Within r2SCAN+U, CoAuF6 [I4/m] is found to have a largest atomic moment of 2.97 μB, a magnetisation of 0.00 T and a lead of parallel spins over the best other order of -2.3 meV per magnetic atom.
CuMn2F6 [P2] was studied in r2SCAN+U, where its largest atomic moment equals 4.30 μB, its magnetisation equals 0.94 T and its lead of parallel spins over the best other order equals -43 meV per magnetic atom.
Within DFT-r2SCAN, PrYFe4 [F-43m] (remark: 4f moments left out) is found to have a largest atomic moment of 2.63 μB, a magnetisation of 0.90 T, a size of the spin polarisation at Fermi level of 76 % and a lead of parallel spins over the best other order of 71 meV per magnetic atom.
BaMnO2 [Cmce] was studied in r2SCAN+U, where its largest atomic moment equals 3.83 μB, its magnetisation equals 0.00 T and its lead of parallel spins over the best other order equals -183 meV per magnetic atom.
Na5(O2)3 [I-4m2] was studied in DFT-r2SCAN, where its largest atomic moment equals 0.18 μB, its magnetisation equals 0.08 T, its size of the spin polarisation at Fermi level equals 77 % and its lead of parallel spins over the best other order equals 0.0 meV per magnetic atom.
Within DFT-r2SCAN, CuGeSiO5 [Imm2] is found to have a largest atomic moment of 0.69 μB, a magnetisation of 0.00 T and a lead of parallel spins over the best other order of -12 meV per magnetic atom.
Within DFT-PBE, ZrCoH3 [Cmcm] is found to have a largest atomic moment of 0.62 μB, a magnetisation of 0.00 T, a size of the spin polarisation at Fermi level of 0.0 % and a lead of parallel spins over the best other order of -7 meV per magnetic atom.
NaAgFe2O4 [P6_3/mmc] was studied in r2SCAN+U, where its largest atomic moment equals 4.01 μB, its magnetisation equals 0.00 T and its lead of parallel spins over the best other order equals -3 meV per magnetic atom.
In the lab, CsMnBr3 (P63/mmc) shows an ordered moment of 3.3 μB (for Mn, extrapolated to 0 K, by neutron scattering). CsMnBr3 [P6_3/mmc] was studied in r2SCAN+U+rVV10, where its largest atomic moment equals 4.54 μB, its magnetisation equals 0.00 T and its lead of parallel spins over the best other order equals -25 meV per magnetic atom.
Within DFT-r2SCAN, Na2IrTeO6 [R3] (remark: the magnetic order is undecided) is found to have a largest atomic moment of 0.46 μB, a magnetisation of 0.09 T and a lead of parallel spins over the best other order of 0.0 meV per magnetic atom.
Experiment gives NiFe2O4 (inverse spinel, Fd-3m) an ordered moment of 4.86 μB (for Fe, tetrahedral A site, neutron diffraction). Within r2SCAN+U, NiFe2O4 [Pmma] is found to have a largest atomic moment of 3.92 μB.
Experimentally, Mn3IrSi (P213) has an ordered moment of 2.97 μB (for Mn, 10 K, neutron powder diffraction). Mn3IrSi [P2_13] was studied in DFT-PBE, where its largest atomic moment equals 3.00 μB, its magnetisation equals 0.44 T, its size of the spin polarisation at Fermi level equals 24 % and its lead of parallel spins over the best other order equals -143 meV per magnetic atom.
Within DFT-HSE06, CuOsF6 [P-1] is found to have a largest atomic moment of 1.02 μB and a magnetisation of 0.00 T.
KLaCrOsO6 [F-43m] was studied in DFT-r2SCAN, where its largest atomic moment equals 2.36 μB and its magnetisation equals 0.58 T.
Sr3FeMoO7 [I4mm] was studied in r2SCAN+U, where its largest atomic moment equals 3.86 μB, its magnetisation equals 0.00 T and its lead of parallel spins over the best other order equals -184 meV per magnetic atom.
V2O3H(OH)2 [C2/m] was studied in DFT-r2SCAN, where its largest atomic moment equals 1.13 μB, its magnetisation equals 0.41 T, its size of the spin polarisation at Fermi level equals 100 % and its lead of parallel spins over the best other order equals 5 meV per magnetic atom.
Within DFT-PBEsol, KIr4O8 [F-43m] is found to have a largest atomic moment of 0.06 μB, a magnetisation of 0.03 T and a size of the spin polarisation at Fermi level of 18 %.
CdMnCl4 [Fdd2] was studied in r2SCAN+U, where its largest atomic moment equals 4.50 μB, its magnetisation equals 0.00 T and its lead of parallel spins over the best other order equals -13 meV per magnetic atom.
Within DFT-r2SCAN, Tl4Ca3Mn2S7 [P3m1] is found to have a largest atomic moment of 4.06 μB, a magnetisation of 0.00 T and a lead of parallel spins over the best other order of -260 meV per magnetic atom.
Within DFT-r2SCAN, LaGdCo2O6 [Pmn2_1] is found to have a largest atomic moment of 6.87 μB and a magnetisation of 0.75 T.
Experimentally, CsCrI3 (Pbcn) has an ordered moment of 3.16 μB (β, for Cr, 1.2 K, neutron diffraction). CsCrI3 [Pbcn] was studied in r2SCAN+rVV10, where its largest atomic moment equals 3.67 μB, its magnetisation equals 0.00 T and its lead of parallel spins over the best other order equals -9 meV per magnetic atom.
BaCuF4 [R-3] was studied in DFT-PBE, where its largest atomic moment equals 0.70 μB, its magnetisation equals 0.12 T and its lead of parallel spins over the best other order equals 7 meV per magnetic atom.
LiCrV6O8 [C2/m] was studied in r2SCAN+U, where its largest atomic moment equals 2.44 μB, its magnetisation equals 0.00 T and its lead of parallel spins over the best other order equals -263 meV per magnetic atom.
Within r2SCAN+U, CaFeF6 [Cc] (remark: the magnetic order is undecided) is found to have a largest atomic moment of 3.30 μB, a magnetisation of 0.42 T and a lead of parallel spins over the best other order of 0.0 meV per magnetic atom.
In the lab, MnHg (Pm-3m) shows an ordered moment of 3.9 μB (for Mn, neutron diffraction). Within DFT-r2SCAN, MnHg [P4/mmm] is found to have a largest atomic moment of 4.25 μB, a magnetisation of 0.00 T, a size of the spin polarisation at Fermi level of 0.0 % and a lead of parallel spins over the best other order of -56 meV per magnetic atom.
NaMnTiF6 [P312] was studied in DFT-r2SCAN, where its largest atomic moment equals 4.21 μB, its magnetisation equals 0.00 T and its lead of parallel spins over the best other order equals -2 meV per magnetic atom.
La2Co9Ni8 [R-3m] was studied in DFT-r2SCAN, where its largest atomic moment equals 1.91 μB, its magnetisation equals 0.90 T, its size of the spin polarisation at Fermi level equals 61 % and its lead of parallel spins over the best other order equals 110.2 meV per magnetic atom.
Within HSE06+D3, Ni(NH3)2Cl2 [Cm] is found to have a largest atomic moment of 1.62 μB, a magnetisation of 0.00 T and a lead of parallel spins over the best other order of -41 meV per magnetic atom.
Cs3MnBr5 [I4/mcm] was studied in DFT-PBE, where its largest atomic moment equals 4.21 μB, its magnetisation equals 0.00 T and its lead of parallel spins over the best other order equals -1 meV per magnetic atom.
Within DFT-r2SCAN, La2Co2I [P6_3/mmc] (remark: the magnetic order is undecided) is found to have a largest atomic moment of 1.72 μB, a magnetisation of 0.22 T, a size of the spin polarisation at Fermi level of 38 % and a lead of parallel spins over the best other order of 2 meV per magnetic atom.
When Lu2NiMnO6 (P21/c) is measured, the saturation moment per atom is 0.52 μB (2.5 K, magnetometry). monoclinic double perovskite Lu2NiMnO6 was studied in r2SCAN+U, where its largest atomic moment equals 2.70 μB, its magnetisation equals 0.55 T and its lead of parallel spins over the best other order equals 9 meV per magnetic atom.
Within r2SCAN+U, KCoO2 [R-3c] (remark: the magnetic order is undecided) is found to have a largest atomic moment of 2.61 μB, a magnetisation of 0.22 T and a lead of parallel spins over the best other order of -139 meV per magnetic atom.